Bi2O2Se (I4/mmm): calculated and measured properties

### Transverse speed of sound
| source | value | notes |
|---|---|---|
| PBE+D3(BJ) | 1.937 km/s | calculated |
| DFT (PBEsol) | 1.898 km/s | calculated |
| r2SCAN meta-GGA | 1.683 km/s | calculated |
| PET-OMAD-S (machine-learned potential) | 1.772 km/s | calculated |
| lab | 1637 m/s, or 1.637 km/s | - |

### Young's modulus
| source | value | notes |
|---|---|---|
| PET-OMAD-S (machine-learned potential) | 81.26 GPa | calculated |
| DFT (PBEsol) | 91.97 GPa | calculated |
| MACE-MPA-0 (machine-learned potential) | 50.89 GPa | calculated |
| AM05 | 93.23 GPa | calculated |
| DFT (PBE) | 68.24 GPa | calculated |
| r²SCAN+rVV10 | 89 GPa | calculated |
| PBE+D3(BJ) | 92.3 GPa | calculated |
| DFT-LDA | 93.37 GPa | calculated |
| r2SCAN meta-GGA | 74 GPa | calculated |
| SevenNet-0 (machine-learned potential) | 66.06 GPa | calculated |
| PET-MAD-S 1.6 (machine-learned potential) | 77.86 GPa | calculated |
| PW91 | 66.25 GPa | calculated |
| r²SCAN+D4 | 83 GPa | calculated |
| lab | 59.9 GPa | - |

### Lattice constant a
| source | value | notes |
|---|---|---|
| HSEsol | 3.844 Å | calculated |
| DFT-LDA | 3.847 Å | calculated |
| HSE06+D3 | 3.832 Å | calculated |
| DFT (PBE) | 3.926 Å | calculated |
| SCAN | 3.889 Å | calculated |
| AM05 | 3.878 Å | calculated |
| rVV10 | 3.955 Å | calculated |
| PBE0 | 3.876 Å | calculated |
| DFT (PBEsol) | 3.874 Å | calculated |
| r²SCAN+D3 | 3.876 Å | calculated |
| vdW-DF-cx | 3.885 Å | calculated |
| HSE06 hybrid DFT | 3.876 Å | calculated |
| optB86b-vdW | 3.902 Å | calculated |
| r2SCAN meta-GGA | 3.896 Å | calculated |
| lab | 3.89 Å | body-centred tetragonal layered, X-ray diffraction |
| lab | 3.88 Å | tetragonal layered |
| lab | 3.891 Å | quoted from Boller 1973 |
| lab | 3.886 Å | high-resolution X-ray diffraction |

### Poisson's ratio
| source | value | notes |
|---|---|---|
| DFT (PBEsol) | 0.324 | calculated |
| r2SCAN meta-GGA | 0.357 | calculated |
| PBE+D3(BJ) | 0.315 | calculated |
| DFT (PBE) | 0.36 | calculated |
| PET-OMAD-S (machine-learned potential) | 0.339 | calculated |
| lab | 0.36 | - |

### Volume
| source | value | notes |
|---|---|---|
| r²SCAN+D4 | 18.39 Å³/atom | calculated |
| r2SCAN meta-GGA | 18.62 Å³/atom | calculated |
| CHGNet 0.3.0 (machine-learned potential) | 19.23 Å³/atom | calculated |
| DFT (PBEsol) | 18.23 Å³/atom | calculated |
| r²SCANh | 18.44 Å³/atom | calculated |
| HISS | 18.15 Å³/atom | calculated |
| HSE06 hybrid DFT | 18.39 Å³/atom | calculated |
| PBE0 | 18.39 Å³/atom | calculated |
| DFT-LDA | 18.13 Å³/atom | calculated |
| AM05 | 18.32 Å³/atom | calculated |
| optB88-vdW | 19.34 Å³/atom | calculated |
| MS0 | 18.57 Å³/atom | calculated |
| DFT (PBE) | 19.13 Å³/atom | calculated |
| PET-OMAD-S+D3(BJ) (machine-learned potential) | 17.55 Å³/atom | calculated |
| lab | 18.49 Å³/atom | diffraction |